Computed values

ScAlN2 in Cm, Si substituting for Al (site 1 of 2), 1 in 9; LDA (remark: doubtful: it includes the strain energy of another functional's geometry); energy of substitution 0.65 eV
CoPtGe2 in Pmn21; PBE; formation energy -0.33 eV atom⁻¹
ordered W0.5Mo0.5(010) surface in Cmmm, 11.1 Å slab; r2SCAN; density of states within about 0.2 eV of the Fermi energy 0.669 states/eV per atom
nickel oxide in R-3m, Cd_Ni, 1 in every 14 substituted; PBEsol; net spin magnetisation per cell 2.003 Bohr magnetons; maximum spin magnetic moment on a single atom 1.295 Bohr magnetons
LiCl, (10-10) film, about 14 Å thick, with I for the outermost Cl; PBE; mean nearest-neighbour (NN) spacing 2.410 Å; thickness excluding van der Waals radii 12.67 Å; nearest-neighbour separation between a substitutional atom and the host film 2.671 Å
Nb3AsP2 in Imm2; AM05 (remark: doubtful: it includes the strain energy of another functional's geometry); formation energy -0.96 eV atom⁻¹
ZrTiVN3(11-20) surface in P3m1, 9.1 Å slab; PBEsol; specific surface energy 2.50 J m⁻²
Cs2Rb2IrCuC4 in P3m1; PBE (remark: doubtful: it includes the strain energy of another functional's geometry); formation energy 0.15 eV atom⁻¹
Fe2Co2NiPt3 in I4mm; PBEsol; formation energy -0.06 eV atom⁻¹
Rb3TaO8 in I-42m, Va_Rb⁰ (12-fold site), 24-atom supercell, elemental reference states; r2SCAN; E_f 4.54 eV
ZrTi2N3 in Immm, (010) surface, 8.7 Å film; r2SCAN; WF 2.44 eV
lithium indium oxide(11-20) surface in R-3m, 9.5 Å slab; PBE0@PBE; calculated band gap Eg 3.86 eV; vs experiment: bulk LiInO2 (tetragonal, I41/amd): band gap = 4.0 eV (powder, UV-vis diffuse reflectance)
WMoSe2S2 in P-6m2, S_W⁰, 24-atom supercell, elemental reference states; LDA (remark: doubtful: it includes the strain energy of another functional's geometry); E_f 5.06 eV
CdHgS2 in P3m1; SevenNet-l3i5 (machine-learned potential); volume per atom 26.7 Å^3/atom
ordered MnSb0.5As0.5 in P-6m2; PBEsol; calculated band gap Eg 0.00 eV
Be3Cu(001) surface in C2/m, 19.3 Å slab; PBEsol; density of states within about 0.2 eV of the Fermi energy 0.154 states/eV per atom
AlBP2 in P-4m2; HSE06; calculated band gap Eg 1.43 eV
Cs2PbGeI2Br4 in I4/mmm; PBE; effective mass of electrons 0.09 m_e
Ga2PSb in Pm; PBEsol; volume per atom 24.0 Å^3/atom
hexagonal cesium magnesium chloride, Va_Mg⁰, 30-atom supercell; PBE; average outward displacement of the defect's nearest neighbors 0.156 Å; largest atomic shift in the host crystal 0.160 Å
wurtzite magnesium telluride(10-10) surface, 7.9 Å slab; PBE; conduction band minimum below the vacuum level 3.29 eV
Li2H2SeO5 in P2_1, N_O (site 3 of 5), N doping level: 5%; RPBE; net spin magnetisation per cell 1 Bohr magnetons; maximum spin magnetic moment on a single atom 0.293 Bohr magnetons
wurtzite zinc telluride(11-20) surface, 8.7 Å slab; HSE06@PBE; calculated minimum direct band gap 2.764 eV; vs experiment: ZnTe (P63mc): optical gap = 3.13 eV (nanostructure, 1.5 nm, (11-20) face, UV-Vis absorption)
Mg2CdZnO4 in Pmm2; r2SCAN+D4; calculated largest spacing between adjacent energy levels near the Fermi level 1.960 eV; calculated HOMO-LUMO energy gap ΔEHL 1.960 eV